DFT results

| crystal | symmetry | case | lab value | theory | remark | result |
|---|---|---|---|---|---|---|
| stannite Cu2CdSiTe4 | - | biaxially strained by +3% in the (110) plane | - | LDA | without LO-TO splitting | maximum zone-center phonon frequency (no LO-TO splitting) 335 cm⁻¹ |
| Fr2Li3I5 | #12 | - | - | PET-MAD-S 1.6+D3(BJ) (machine-learned potential) | - | VRH shear modulus G 7.31 GPa; Hill Young's modulus EH 18.55 GPa; ν_VRH 0.269; longitudinal wave speed cL in a polycrystal 2.220 km s⁻¹; speed of sound (shear waves, polycrystal) 1.248 km s⁻¹; elastic-constant Debye temperature TD 121.9 K |
| ordered CsSn0.5Ge0.5FBr2 | #6 | - | - | LDA | doubtful: the cell and its end members may not have kept one structure | alloy formation enthalpy from the P21/m parent compounds CsSnFBr2 and CsGeFBr2 1.419 meV/atom |
| TiMnIr8 | #83 | - | - | PBEsol | - | calculated E_gap 0.00 eV |
| MgCu2Sn2 | C2/m | - | - | PBEsol | - | D_calc 6.525 g/cm3; average distance from each atom to its closest neighbor 2.582 Å; length of lattice vector a 9.702 Å; unit-cell parameter b 4.180 Å; unit-cell parameter c 4.941 Å; β (conventional cell) 99.10 deg |
| In2AlN3 | #119 | biaxially strained by -0.75% in the (001) plane | - | r²SCAN-L | - | average volume per atom 13.7 Å³/atom |
| In4Al2NSbAs4 | Pm | +0.5% uniaxial strain along [100] | - | PBE0-1/3 | - | E(ε) − E(0) 0.186 meV/atom; applied uniaxial stress (σ > 0 for tension) 0.464 GPa |
| ordered GaSn0.5Si0.5Se | #160 | - | - | LDA | doubtful: it includes the strain energy of another functional's geometry | formation enthalpy -0.22 eV per atom |
| Nb2Zn | #129 | - | - | PBEsol | - | average volume per atom 16.6 Å³/atom |
| Ta3Rh | #225 | - | - | vdW-DF-cx | - | density of states within about 0.2 eV of the Fermi energy 0.521 states/eV per atom; average band velocity magnitude at EF 3.488 10⁵ m/s |
| PtAlSi | #216 | - | - | r2SCAN | - | density of states within about 0.2 eV of the Fermi energy 0.304 states/eV per atom; average band velocity magnitude at EF 9.891 10⁵ m/s |
| In5As4Sb | R3m | - | - | GFN1-xTB (tight binding) | without LO-TO splitting | maximum zone-center phonon frequency (no LO-TO splitting) 232 cm⁻¹ |
| ZnMoO4 | #13 | - | a = 4.698, b = 5.738, c = 4.896 Å (single crystal, 293 K, single-crystal X-ray diffraction, on the paper's own axes); ZnMoO4 (P-1): density 4.34 g/cm³ | HSE06 | - | length of lattice vector a 4.701 Å; unit-cell parameter b 5.781 Å; unit-cell parameter c 4.854 Å; D_calc 5.674 g/cm3; average distance from each atom to its closest neighbor 1.837 Å; β (conventional cell) 90.53 deg |
| Sc2CuGa3 | P3m1 | - | - | HISS | - | average volume per atom 17.2 Å³/atom |
| BaNb2O6 | #12 | - | - | PBEsol | - | elastic-constant Debye temperature TD 380.2 K |
| CsAgPo | #129 | - | - | PBEsol | - | me* 0.07 m_e |